Calculated properties

Compound  Space group  Case  Theory  Mean atomic volume [Å³ per atom]  experiment
rhombohedral ClNNaTi  R3m  -  PET-OMat-S (machine-learned potential)  15.2  -
antifluorite disodium sulfide  -  +1.6% biaxial strain parallel to (001)  RPBE  25.8  unstrained Na2S (Fm-3m): volume 23.39 Å³/atom (diffraction)